Computed values

When CeZr [R-3m] (+1.5% biaxial strain in the (0001) plane) is calculated with SevenNet-0 (machine-learned potential), the elastic strain energy is 0.335 meV atom⁻¹ and the average in-plane normal stress (+ tensile, − compressive) is 0.117 GPa.

We ran WC on W₃MoO₁₂ [#25] (biaxially strained by -1.6% in the (001) plane) and found that its computed lowest direct bandgap is 0.177 eV.

When TiSn₃S₄Se₄ [#156] (biaxially strained by +1.5% in the (0001) plane) is calculated with SevenNet-0+D3(BJ) (machine-learned potential), the mean atomic volume is 23.0 Å³ per atom.

When Ga₆PAs₃Sb₂ [#25] is calculated with DFT (r2SCAN) (remark: doubtful: it includes the strain energy of another functional's geometry), the heat of formation is -0.35 eV per atom.

We ran DFT-PBEsol on CdZnS₂ [#187] (initial space group P6̄m2) and found that its computed lowest direct bandgap is 0.817 eV.

When Li₂CuInAs₂ [#160] (pressure: 10 GPa) is calculated with DFT-PBEsol, the mean atomic volume is 16.0 Å³ per atom.

When cubic perovskite LaAlO₃ (+2% (111) biaxial strain, out-of-plane dimension fixed) is calculated with DFT-PBE, the computed E_gap is 3.36 eV. Experimentally, unstrained LaAlO3 (perovskite, R-3c) has a band gap of 5.6 eV.

We ran HSEsol on β-GaAlO₃ (+1.6% strain applied along the [100] axis) and found that its computed lowest direct bandgap is 5.286 eV. When GaAlO3 (alloy, R-3c) is measured, the band gap is 6.45 eV (film, XPS energy-loss onset).

When BaGeO₃ [#155] is calculated with r²SCAN+rVV10, the heat of formation is -2.07 eV per atom.

When tetragonal PbTiO₃ is calculated with DFT-PBEsol (remark: doubtful), the low-frequency dielectric constant is 78.2. In experiments on PbTiO3 (P4mm), the static permittivity is 200 (perovskite, approximate value).

When Sc₂O₃ [#160] (+0.5% strain applied along the [11̄00] axis) is calculated with PET-OMat-S+D3(BJ) (machine-learned potential), the elastic strain energy is 0.136 meV atom⁻¹ and the uniaxial tensile stress (negative in compression) is 0.702 GPa.

We ran MACE-MPA-0 (machine-learned potential) on Ni4O5 [Cmcm] and found that its bulk elastic modulus is 197 GPa.

We ran DFT (LDA) on PbSn₂SSe₂ [#156] and found that its heat of formation is -0.49 eV per atom.

When Gd₃Ni₆Pb₂ [#229] is calculated with PBE+U, the mean atomic volume is 18.2 Å³ per atom.

We ran DFT-PBEsol on Ga₃As₂Sb [#44] (biaxially strained by +1.5% in the (001) plane) and found that its mean atomic volume is 24.9 Å³ per atom.

When Sn3SSe2 [I4/mmm] is calculated with DFT-PBEsol, the heat of formation is -0.44 eV per atom.

We ran DFT (r2SCAN) on Cr₂CoPb [#225] and found that its net spin moment is 2.16 μB per atom.

When Pb₂HfNbO₆ [#123] (biaxially strained by +1.5% in the (100) plane) is calculated with DFT-PBEsol, the elastic strain energy is 6.634 meV atom⁻¹ and the average in-plane normal stress (+ tensile, − compressive) is 5.374 GPa.

We ran DFT (r2SCAN) on Cs₂AgCuO₂ [#12] and found that its mean atomic volume is 28.0 Å³ per atom.

When LiHF₂ [#166] is calculated with DFT-PBEsol, the crystallographic density D_x is 2.269 g/cm^3, the average nearest-neighbour interatomic distance is 1.361 angstrom, the lattice parameter a is 2.976 angstrom, the cell length c is 13.15 angstrom and the mean distance between the lithium site and the 6 closest atoms is 2.013 angstrom. Experiment gives it a density of 2.22 g/cm³ and a = 3.003, c = 13.186 Å (CsCl2I type).

We ran Stillinger-Weber (force field) on Zn₄S₃Se [#6] (+1.5% strain applied along the [001] axis) and found that its mean atomic volume is 20.8 Å³ per atom.

We ran PW91 on KNaNiF₄ [#107] (remark: doubtful: it includes the strain energy of another functional's geometry) and found that its heat of formation is -2.45 eV per atom.

When InGa₄Al₃N₈ [#8] (under uniaxial strain of +3% in the [001] direction, other dimensions fixed) is calculated with DFT-PBE (remark: doubtful), the hole conductivity effective mass (directional harmonic mean) is 0.612 m_0.

We ran r²SCAN+D3(BJ) on PbGeBr₆ [#149] and found that its hole conductivity effective mass (directional harmonic mean) is 2.343 m_0.

We ran DFT-PBE on In4GaBi5 [R3m] (+1.5% biaxial strain in the (0001) plane) and found that its elastic strain energy is 3.136 meV atom⁻¹ and its average in-plane normal stress (+ tensile, − compressive) is 0.819 GPa.

When anti-Ruddlesden-Popper Ca4Sb2O [I4/mmm] (+0.8% biaxial strain in the (001) plane) is calculated with HSE06@PBE, the computed E_gap is 1.66 eV.

We ran DFT-PBE on YGaAlN₃ [#8] (+3% strain applied along the [100] axis) and found that its lowest zone-center optical phonon frequency (negative if imaginary) is 132.7 1/cm, its mean high-frequency relative permittivity is 5.884 and its directionally averaged long-wavelength refractive index is 2.426.

When HfGeSi₂O₈ [#47] is calculated with DFT-PBE (remark: doubtful: it includes the strain energy of another functional's geometry), the heat of formation is -2.33 eV per atom.

We ran DFT (r2SCAN) on perovskite BaSnO₃ (biaxially strained by -1.5% in the (111) plane) and found that its mean atomic volume is 13.9 Å³ per atom. Experimentally, unstrained BaSnO3 (Pm-3m) has a volume of 13.87 Å³/atom (diffraction).

We ran DFT (r2SCAN) on Sn₃GeO₈ [#47] (remark: doubtful) and found that its computed E_gap is 1.54 eV.

We ran MACE-MPA-0 (machine-learned potential) on GeBi₂Se₂Te₂ [#44] and found that its heat of formation is -0.17 eV per atom.

When Sr2FeTeO6 [Fm-3m] is calculated with PET-OMat-S (machine-learned potential), the bulk elastic modulus is 119 GPa.